Calculated properties

Compound & Symmetry & Case & Functional & Remark & Formation energy [eV/atom] & measured \\
\hline
Ba$_{3}$HfTiO$_{7}$ & I4mm, #107 & - & r2SCAN & - & -3.49 & - \\
Sr$_{2}$ZrNbO$_{6}$ & P4/mmm, #123 & - & vdW-DF & doubtful: it includes the strain energy of another functional's geometry & -3.28 & - \\
W$_{3}$NbS$_{4}$Se$_{4}$ & P3m1, #156 & - & r2SCAN & doubtful: it includes the strain energy of another functional's geometry & -0.81 & - \\
CuGaI4 & P2/m & - & PBE+D3(BJ) & - & -0.54 & - \\
Nb$_{4}$Pt$_{3}$P$_{8}$ & P$\bar{4}$m2, #115 & - & PBEsol & doubtful: it includes the strain energy of another functional's geometry & -0.53 & - \\
NbWO$_{5}$ & Pmc2$_{1}$, #26 & - & PBEsol & - & -2.31 & - \\
BiNiO3 & R3c & - & LDA & doubtful: it includes the strain energy of another functional's geometry & -1.12 & - \\
Cs2In2Br3F3 & R3m & - & LDA & - & -2.06 & - \\
BaSrZr$_{2}$O$_{6}$ & P4/mmm, #123 & - & SevenNet-l3i5 (machine-learned potential) & - & -3.21 & - \\
SrMg$_{2}$Sb$_{2}$ & P$\bar{3}$m1, #164 & - & MACE-MPA-0 (machine-learned potential) & - & -0.76 & - \\
PtRuGeSi & Pmc21 & - & PBE & - & -0.51 & - \\
LiBiPb2O6 & R3 & - & PBEsol & - & -1.17 & - \\
KRu$_{2}$S$_{6}$ & Fd$\bar{3}$m, #227 & - & MACE-MPA-0 (machine-learned potential) & - & -0.19 & - \\
Ti$_{3}$Mo$_{3}$Al$_{2}$C$_{4}$ & P3m1, #156 & - & PBEsol & doubtful: it includes the strain energy of another functional's geometry & -0.55 & - \\
HfMoS$_{4}$ & - & free-standing 2D crystal & BLYP & doubtful: it includes the strain energy of another functional's geometry & -1.05 & - \\
TiRhAl & P3m1 & - & PBE & - & -0.46 & - \\
GeSc2STe3 & Imm2 & - & PBE & - & -0.88 & - \\
Ca3LaTaAl3O12 & Amm2 & - & PBEsol & - & -3.09 & - \\
HfZrTiGeO$_{8}$ & I$\bar{4}$, #82 & - & PBE & doubtful: it includes the strain energy of another functional's geometry & -2.89 & - \\
NaCuHgTe$_{2}$ & P$\bar{4}$m2, #115 & - & PBE+D3(BJ)+SOC & doubtful: it includes the strain energy of another functional's geometry & -0.14 & - \\
TaNbO$_{5}$ & I4mm, #107 & - & PBEsol & - & -2.60 & - \\
Au$_{4}$InAg & R3, #146 & - & PBEsol & - & -0.11 & - \\
CsCl-type CoHf & - & - & PBEsol & not the ground state & -0.41 & formation enthalpy -85.6 kJ/mol, or -0.4436 eV/atom (298 K, direct synthesis calorimetry) \\
HfZr$_{2}$TiN$_{4}$ & Pmm2, #25 & - & SevenNet-l3i5 (machine-learned potential) & - & -1.72 & - \\
HfZrTi$_{2}$O$_{8}$ & Pmmm, #47 & - & r²SCAN+rVV10 & - & -3.51 & - \\
Na$_{3}$Tl$_{3}$FeO$_{4}$ & P6$_{3}$mc, #186 & - & PBE+U & - & -1.15 & - \\
Ca$_{4}$Mn$_{3}$O$_{10}$ & I4/mmm, #139 & - & PBE+U & - & -2.57 & - \\
Mo4S5Se3 & Pm & Pm order with 50% unlike pairs & LDA & - & -0.95 & - \\
GdScO$_{3}$ & P3m1, #156 & - & PBEsol & - & -3.52 & - \\
Hg$_{2}$Sn$_{2}$STe$_{3}$ & Pmmm, #47 & - & PBE & - & -0.17 & - \\
Pb$_{3}$C$_{2}$Ge & P3m1, #156 & - & r2SCAN & - & 1.12 & - \\
AuLi$_{7}$O$_{4}$ & R$\bar{3}$m, #166 & - & LDA & doubtful: it includes the strain energy of another functional's geometry & -1.62 & - \\